DFT results

Crystal & Space group & Case & Functional & Remark & Result & experiment \\
\hline
NbWCN & Pmm2 & substitutional Zr impurity at the W site (ZrW), 1 in every 8, with -4.5% equibiaxial strain parallel to (010) in the ordered crystal's frame & DFT (PBEsol) & - & average DOS within approximately ±0.4 eV of the Fermi level 0.199 states/eV per atom & - \\
ZrPtS$_{2}$Se$_{2}$ & Pm & - & r2SCAN+rVV10 & - & average electron effective mass 0.39 m₀ & - \\
TiVMnFe & P4mm & - & SevenNet-l3i5 (machine-learned potential) & - & E$_{form}$ -0.36 eV atom⁻¹ & - \\
PtNiSi$_{2}$(100) & Pmn2$_{1}$ & slab thickness = 5.2 Å & DFT-LDA & - & specific surface energy 1.94 J/m^2 & - \\
K$_{2}$Au$_{8}$SnGe$_{3}$ & Fmm2 & - & WC & - & average DOS within approximately ±0.4 eV of the Fermi level 0.322 states/eV per atom & - \\
Ti & Fm-3m & (110) surface, 22.9 Å film & optB88-vdW & - & WF 3.56 eV & Ti (P63/mmc): work function = 4.3 eV (typical literature value) \\
Sc$_{2}$YGaN$_{4}$ & Pmmm & neutral Ga vacancy (VGa), periodic cell with 32 atoms & DFT (r2SCAN) & doubtful: the moment doesn't fit the electron count, so bands are partly filled on this k-mesh & M$_{tot}$ per cell 2.777 μB; largest atomic spin magnetic moment 0.311 μB & - \\
Ru2Ni2Cu & C2/m & - & PET-OMat-S (machine-learned potential) & - & G$_{H}$ 98.21 GPa; E$_{VRH}$ 254.0 GPa & - \\
WMoO6 & Amm2 & sheet, 1 layer & DFT (PBE) & doubtful: it includes the strain energy of another functional's geometry & E$_{form}$ -2.01 eV atom⁻¹ & - \\
ordered Sn$_{0.25}$Si$_{0.75}$C & P3m1 & substitutional Al impurity at the Sn site (AlSn), substitution level 1/4 & DFT (PBEsol) & - & lattice parameter a 3.163 angstrom; lattice parameter c 10.53 angstrom; average distance from the dopant site to its 4 nearest neighbors 1.978 angstrom; relative change in volume per atom -2.274 % & - \\
TaVNb$_{2}$O$_{10}$ & Pm & - & vdW-DF2 & doubtful: it relaxed to a cell whose proportions differ from the given one's by over 8% & directionally averaged hole effective mass (harmonic mean) 8.001 m₀; ΔE$_{mix}$ vs. Pmc21 TaNbO$_{5}$ and Pmc21 VNbO$_{5}$ 3.711 meV per atom & - \\
HfZr$_{2}$TiN$_{4}$ & I4/mmm & neutral N vacancy (VN) (next to 2 Hf, 2 Ti and 2 Zr), 32-atom supercell, elemental reference states & DFT (PBEsol) & - & formation energy E$_{f}$ 3.29 eV & - \\
CuInO2 & P3m1 & - & DFT (PBE) & - & average DOS within approximately ±0.2 eV of the Fermi level 0.445 states/eV per atom; Fermi-surface average of v$_{F}$ 1.822 10⁵ m/s & - \\
wurtzite MgS & P63mc & (10-10) surface, 7.0 Å film & HSE06@PBE & - & VBM depth below vacuum 7.17 eV & - \\
Ca$_{2}$Al$_{3}$As$_{3}$ & P4mm & neutral Al vacancy (VAl) (10-fold site), periodic cell with 32 atoms & DFT (PBEsol) & - & average DOS within approximately ±0.4 eV of the Fermi level 0.298 states/eV per atom & - \\
Ta$_{2}$TiGe$_{2}$Si$_{4}$(001) & C222 & slab thickness = 13.4 Å & PET-MAD-S 1.6 (machine-learned potential) & - & specific surface energy 2.38 J/m^2 & - \\
Zr$_{6}$CoAlGa & P$\bar{6}$ & - & MACE-MPA-0 (machine-learned potential) & - & G$_{H}$ 45.42 GPa; E$_{VRH}$ 119.6 GPa; ω$_{max}$(Γ) of the simulation cell 240.3 cm⁻¹; ΔE$_{mix}$ vs. P$\bar{6}$2m Zr$_{6}$CoAl$_{2}$ and P$\bar{6}$2m Zr$_{6}$CoGa$_{2}$ 0.297 meV per atom; Voigt-Reuss-Hill Poisson ratio ν$_{VRH}$ 0.316; polycrystalline longitudinal sound velocity 5.092 km/s & - \\
HfTiO4 & P21 & (001) surface, 15.2 Å film & LDA+U & doubtful: it includes the strain energy of another functional's geometry & specific surface energy 3.25 J/m^2 & - \\
VNiSi(110) & F$\bar{4}$3m & slab thickness = 5.8 Å & DFT (PBE) & - & specific surface energy 1.96 J/m^2 & - \\
Mg$_{2}$TiGeO$_{6}$ & R3 & substitutional Li impurity at the Mg site (LiMg) (site 1 of 2), substitution level 1/8 & PET-OMat-S (machine-learned potential) & - & energy of substitution 2.74 eV & - \\
TiPt$_{3}$SSe$_{7}$ & Pm & neutral Ti on the Se site (TiSe) (site 7 of 7), 24-atom supercell, elemental reference states & DFT (PBE) & doubtful: it includes the strain energy of another functional's geometry & formation energy E$_{f}$ 0.69 eV & - \\
Sr$_{6}$AlGaN$_{6}$ & P$\bar{6}$ & neutral N vacancy (VN) (next to 1 Ga), periodic cell with 28 atoms & PW91 & doubtful: the moment doesn't fit the electron count, so bands are partly filled on this k-mesh & M$_{tot}$ per cell 0.775 μB; largest atomic spin magnetic moment 0.039 μB & - \\
W3Ge2Si4 & C2/m & (100) surface, 11.9 Å film & RPBE & doubtful: it includes the strain energy of another functional's geometry & specific surface energy 2.30 J/m^2 & - \\
MoW$_{2}$S$_{3}$Te$_{3}$ & - & nanosheet & DFT (PBE) & doubtful & electron affinity χ 4.61 eV & - \\
BiSbSe$_{2}$Te & - & substitutional S impurity at the Se site (SSe) (next to 1 Bi and 2 Sb) in a sheet, substitution level 1/8 & DFT-LDA & doubtful & VBM depth below vacuum 5.74 eV & - \\
ordered W$_{0.75}$Mo$_{0.25}$S$_{2}$ & Cm & - & PBE+D3(BJ) & - & calculated minimum direct band gap 1.154 eV & W0.75Mo0.25S2 (alloy, P63/mmc): optical gap = 1.9 eV (1 layer, reflectance contrast at room temperature) \\
Pb$_{3}$STe$_{2}$(100) & I4/mmm & slab thickness = 4.5 Å & DFT (PBE) & - & electron affinity χ 3.59 eV & - \\
CdZn$_{2}$S$_{3}$ & I$\bar{4}$m2 & - & r2SCAN+rVV10 & - & calculated maximum gap around the Fermi energy 2.072 eV; calculated energy of the lowest unoccupied state relative to the highest occupied state 2.072 eV & - \\
ordered Al$_{0.25}$In$_{0.75}$P & P$\bar{4}$3m & - & PBE+D4 & - & G$_{H}$ 34.32 GPa; E$_{VRH}$ 88.67 GPa; ΔE$_{mix}$ vs. F$\bar{4}$3m InP and F$\bar{4}$3m AlP 8.504 meV per atom; Voigt-Reuss-Hill Poisson ratio ν$_{VRH}$ 0.292; empirical Vickers hardness estimate 5.183 GPa; polycrystalline longitudinal sound velocity 5.225 km/s & - \\
Ni$_{2}$B & I4/mcm & neutral N at an interstitial site (N$_{\mathrm{i}}$), periodic cell with 24 atoms & DFT (PBE) & - & maximum change in position of a host atom 0.357 angstrom & - \\
BaNCSCl(010) & P2$_{1}$/m & slab thickness = 7.0 Å & PBEsol+D3 & - & electron affinity χ 1.64 eV & - \\
CaMgTe4 & P21/c & - & DFT (r2SCAN) & - & E$_{form}$ -0.95 eV atom⁻¹ & - \\